Calculated properties

the orthorhombic Ir3Zn5 (2 2 1) surface [Cmmm] was studied in DFT (r2SCAN), where its E_surf equals 1.51 J/m².

Within hybrid DFT (HSE06), monoclinic Mg2Ge3O8 [C2/m] is found to have a computed VBM–CBM gap of 5.28 eV.

Within r2SCAN with spin-orbit coupling, triclinic Y17Bi6AlO36 [P1] is found to have a bandgap computed using r2SCAN with SOC of 2.68 eV.

Within DFT (r2SCAN), tetragonal Zr3GeO8 [I-42m] is found to have an optical dielectric constant of 4.78, a lowest zone-center optical phonon frequency of 134 cm⁻¹ and an ω_max(Γ) with LO–TO splitting of 798 cm⁻¹.

monoclinic ScMo2O6 [P2_1/c] was studied in hybrid DFT (HSE06), where its largest site-resolved magnetic moment equals 0.48 μB, its μ0M equals 0.00 T and its E(lowest non-FM order) − E(FM) equals -9 meV per magnetic atom.

Within DD-r2SCANH with spin-orbit coupling, ilmenite-type CuVO3 [R-3] is found to have a computed VBM–CBM gap of 0.98 eV.

Within DFT (r2SCAN), cubic chromium monogermanide (CrGe) [P2_13] is found to have a magnetic moment per atom of 0.00 Bohr magnetons per atom.

Within DFT (r2SCAN), Ti7VN8 [Fm-3m] is found to have an atomic volume of 9.4 Å^3/atom.

Within r2SCAN+rVV10, Pb4SnS5 [I4/mmm] is found to have a magnetic moment per atom of 0.00 Bohr magnetons per atom.

the orthorhombic TiNb2 (0 6 1) surface [Cmcm] was studied in DFT (PBEsol), where its work function equals 3.81 eV.

Within r2SCAN+U, Al2VO4 [Imma] is found to have an E_f of -2.99 eV/atom.

trigonal Sr7LaBi16O48 [P-31m] was studied in hybrid DFT (HSE06), where its ρ equals 7.05 g/cm^3.

The (100) surface of LaCu2Ge2 [I4/mmm] was studied in RPBE, where its DFT-RPBE adsorption energy Ead of molecularly adsorbed N2 equals -0.28 eV.

Within r2SCAN+rVV10, BaAl2Te2Se2 [Cccm] is found to have a ρ of 4.46 g/cm^3, a formation energy ΔEcp relative to the most competing phases of 25 meV atom⁻¹ and an atomization energy per atom of 4.14 eV/atom.

Within DFT (r2SCAN), the trigonal BaMg7Zn4O12 (11-20) surface [P3m1] (remark: perhaps lowered by a distortion) is found to have an E_surf of 0.69 J/m².

Within r2SCAN+rVV10, the (010) surface of orthorhombic SrSnO3 [Pnma] is found to have an E_surf of 1.51 J/m².

The (20-21) surface of breithauptite (NiSb) [P63/mmc] (no spin) was studied in DFT (r2SCAN), where its work function equals 4.65 eV.

Within r2SCAN+rVV10, rock salt calcium sulphide [Fm-3m] is found to have an atomic volume of 22.8 Å^3/atom. Measurements on CaS (Fm-3m) find a volume of 23.03 Å³/atom (diffraction).

Within DFT (PBEsol), tetragonal CaZn11 [I4_1/amd] is found to have a ρ of 6.89 g/cm^3, a formation energy ΔEcp relative to the most competing phases of -4 meV atom⁻¹ and a Fermi-level density of states of 0.18 per eV per atom.

Within DFT (r2SCAN), trigonal Ni25Si9C [P3] (spin polarisation off) is found to have an E_f of -0.38 eV/atom.

Within DFT (r2SCAN), a neutral vacant N site in cubic MgZr3N4 [Pm-3m] is found to have a change in total cell magnetization due to one vacancy of 0.00 μB.

Within DD-r2SCANH with spin-orbit coupling, monoclinic SnC6P2H18Cl4 [P2_1/c] is found to have a computed VBM–CBM gap of 6.08 eV.

Within DFT (r2SCAN), the hexagonal LuGaO3 (10-10) surface [P6_3cm] (on: cation) is found to have a H2O adsorption energy at a metal or metalloid cation site of -1.31 eV, a NH3 adsorption energy at a metal or metalloid cation site of -1.15 eV and a relative energy of adsorption ΔEad(H2O) − ΔEad(NH3) at a surface metal or metalloid ion of -0.16 eV.

Within DFT (r2SCAN), NbCo6Al5 [Cmmm] is found to have a largest site-resolved magnetic moment of 0.91 μB, a μ0M of 0.00 T, a spin polarization ratio at the Fermi energy (absolute value) of 0.00 % and an E(lowest non-FM order) − E(FM) of -13 meV per magnetic atom.

Within DFT (r2SCAN), cubic Sc2Rh6B [Fm-3m] is found to have a ρ of 9.44 g/cm^3, a formation energy ΔEcp relative to the most competing phases of -76 meV atom⁻¹, an atomization energy per atom of 6.02 eV/atom and a Fermi-level density of states of 0.59 per eV per atom.

Within DFT (r2SCAN), monoclinic Lu2WO6 [P2/c] is found to have a ρ of 9.75 g/cm^3, a formation energy ΔEcp relative to the most competing phases of -48 meV atom⁻¹ and an atomization energy per atom of 7.02 eV/atom.

the alpha-tetraphosphorus trisulfide (0 1 0) surface [Pnma] was studied in r2SCAN+rVV10, where its ionization energy equals 6.32 eV.

tetragonal AgCd2AlO4 [I-42m] was studied in DFT (r2SCAN), where its ρ equals 6.14 g/cm^3, its formation energy ΔEcp relative to the most competing phases equals 93 meV atom⁻¹ and its atomization energy per atom equals 4.12 eV/atom.

A neutral vacant O site in monoclinic LuWO4 [P2/c] (O-rich growth conditions) was studied in r2SCAN+U, where its E_f equals 5.51 eV.

Within DFT (r2SCAN), L12 ScIr3 is found to have a computed VBM–CBM gap of 0.00 eV.

Within DFT (r2SCAN), monoclinic Mn2Se3 [C2/m] is found to have a ρ of 5.33 g/cm^3, a formation energy ΔEcp relative to the most competing phases of 6 meV atom⁻¹, an atomization energy per atom of 3.58 eV/atom and a Fermi-level density of states of 0.26 per eV per atom.

Within HISS, cubic In4SnS4 [Pa-3] is found to have a computed electronic band gap at the HISS level of 2.46 eV and a computed Eg^dir − Eg (HISS) of 0.00 eV.